tetragonal lanthanum nickel copper phosphide (La₂Ni₃CuP₄) (space group P4̄m2, No. 115) | a learned potential, at 300 K with vibrations, on a structure that the potential relaxed and DFT didn't | mean atomic volume at room temperature from a machine-learned force field with lattice vibrations: 15.73 A^3/atom
rhombohedral silver cadmium bromide (AgCdBr₃) (space group R3c, No. 161) | a learned potential, at 300 K with vibrations, on a structure that the potential relaxed and DFT didn't | mean atomic volume at room temperature from a machine-learned force field with lattice vibrations: 27.16 A^3/atom
tetragonal magnesium technetium silicide (MgTcSi) (space group P4/nmm, No. 129) | a learned potential, at 300 K with vibrations, on a structure that the potential relaxed and DFT didn't | mean atomic volume at room temperature from a machine-learned force field with lattice vibrations: 16.84 A^3/atom
Li5Lu3Pd8 (space group Pm-3m) | a learned potential, at 300 K with vibrations, on a structure that the potential relaxed and DFT didn't | mean atomic volume at room temperature from a machine-learned force field with lattice vibrations: 16.00 A^3/atom
Zn3V2O8 (space group P4332) | a learned potential, at 300 K with vibrations, on a structure that the potential relaxed and DFT didn't | mean atomic volume at room temperature from a machine-learned force field with lattice vibrations: 11.21 A^3/atom
orthorhombic Dy₃Pt₄Ga₄ intermetallic (space group Immm, No. 71) | a learned potential, at 300 K with vibrations, on a structure that the potential relaxed and DFT didn't | mean atomic volume at room temperature from a machine-learned force field with lattice vibrations: 18.59 A^3/atom
orthorhombic LaB₂C₄ (space group Cmmm, No. 65) | a learned potential, at 300 K with vibrations, on a structure that the potential relaxed and DFT didn't | mean atomic volume at room temperature from a machine-learned force field with lattice vibrations: 11.43 A^3/atom
orthorhombic cobalt aluminum boride (Co₈Al₃B₆) (space group Cmmm, No. 65) | a learned potential, at 300 K with vibrations, on a structure that the potential relaxed and DFT didn't | mean atomic volume at room temperature from a machine-learned force field with lattice vibrations: 9.11 A^3/atom
cubic lutetium gallium telluride (LuGaTe₂) (space group Fd3̄m, No. 227) | a learned potential, at 300 K with vibrations, on a structure that the potential relaxed and DFT didn't | mean atomic volume at room temperature from a machine-learned force field with lattice vibrations: 30.13 A^3/atom
tetragonal lithium copper phosphide (LiCu₄P₂) (space group P4₂/mnm, No. 136) | a learned potential, at 300 K with vibrations, on a structure that the potential relaxed and DFT didn't | mean atomic volume at room temperature from a machine-learned force field with lattice vibrations: 13.71 A^3/atom
K2Sr2PbO5 (space group C2/m) | a learned potential, at 300 K with vibrations, on a structure that the potential relaxed and DFT didn't | mean atomic volume at room temperature from a machine-learned force field with lattice vibrations: 16.45 A^3/atom
tetragonal iridium zinc aluminum boride (Ir₅Zn₂AlB₂) (space group P4/mbm, No. 127) | a learned potential, at 300 K with vibrations, on a structure that the potential relaxed and DFT didn't | mean atomic volume at room temperature from a machine-learned force field with lattice vibrations: 12.59 A^3/atom
rhombohedral samarium copper cobalt oxide (Sm₂CuCoO₆) (space group R3̄, No. 148) | a learned potential, at 300 K with vibrations, on a structure that the potential relaxed and DFT didn't | mean atomic volume at room temperature from a machine-learned force field with lattice vibrations: 10.93 A^3/atom
orthorhombic PrPdCd₂Zn₂ intermetallic (space group Amm2, No. 38) | a learned potential, at 300 K with vibrations, on a structure that the potential relaxed and DFT didn't | mean atomic volume at room temperature from a machine-learned force field with lattice vibrations: 19.94 A^3/atom
cubic Ba₄Bi₃ intermetallic (space group I4̄3d, No. 220) | a learned potential, at 300 K with vibrations, on a structure that the potential relaxed and DFT didn't | mean atomic volume at room temperature from a machine-learned force field with lattice vibrations: 42.25 A^3/atom; vs experiment: volume = 41.94 Å³/atom (diffraction)
orthorhombic Pd₂In₃Pb intermetallic (space group Pmma, No. 51) | a learned potential, at 300 K with vibrations, on a structure that the potential relaxed and DFT didn't | mean atomic volume at room temperature from a machine-learned force field with lattice vibrations: 22.26 A^3/atom
cubic calcium rhodium thallium phosphide (Ca₄Rh₆TlP₆) (space group Im3̄m, No. 229) | a learned potential, at 300 K with vibrations, on a structure that the potential relaxed and DFT didn't | mean atomic volume at room temperature from a machine-learned force field with lattice vibrations: 17.36 A^3/atom
Ni3FeO4 (space group C2/m) | a learned potential, at 300 K with vibrations, on a structure that the potential relaxed and DFT didn't | mean atomic volume at room temperature from a machine-learned force field with lattice vibrations: 9.36 A^3/atom
Zr3Ti2Sn4 (space group P63/mcm) | a learned potential, at 300 K with vibrations, on a structure that the potential relaxed and DFT didn't | mean atomic volume at room temperature from a machine-learned force field with lattice vibrations: 20.92 A^3/atom
monoclinic aluminum tantalum oxide (AlTaO₄) (space group C2/m, No. 12) | a learned potential, at 300 K with vibrations, on a structure that the potential relaxed and DFT didn't | mean atomic volume at room temperature from a machine-learned force field with lattice vibrations: 11.74 A^3/atom; vs experiment: volume = 11.73 Å³/atom (diffraction)
PrPdCdZn3 (space group P-6m2) | a learned potential, at 300 K with vibrations, on a structure that the potential relaxed and DFT didn't | mean atomic volume at room temperature from a machine-learned force field with lattice vibrations: 18.93 A^3/atom
hexagonal hafnium niobium gallium hydride (Hf₃Nb₂Ga₃H) (space group P6₃/mcm, No. 193) | a learned potential, at 300 K with vibrations, on a structure that the potential relaxed and DFT didn't | mean atomic volume at room temperature from a machine-learned force field with lattice vibrations: 16.47 A^3/atom
cubic palladium silver germanide (Pd₇Ag₄Ge₆) (space group Im3̄m, No. 229) | a learned potential, at 300 K with vibrations, on a structure that the potential relaxed and DFT didn't | mean atomic volume at room temperature from a machine-learned force field with lattice vibrations: 15.93 A^3/atom
orthorhombic yttrium nickel silicide (YNiSi) (space group Pnma, No. 62) | a learned potential, at 300 K with vibrations, on a structure that the potential relaxed and DFT didn't | mean atomic volume at room temperature from a machine-learned force field with lattice vibrations: 17.04 A^3/atom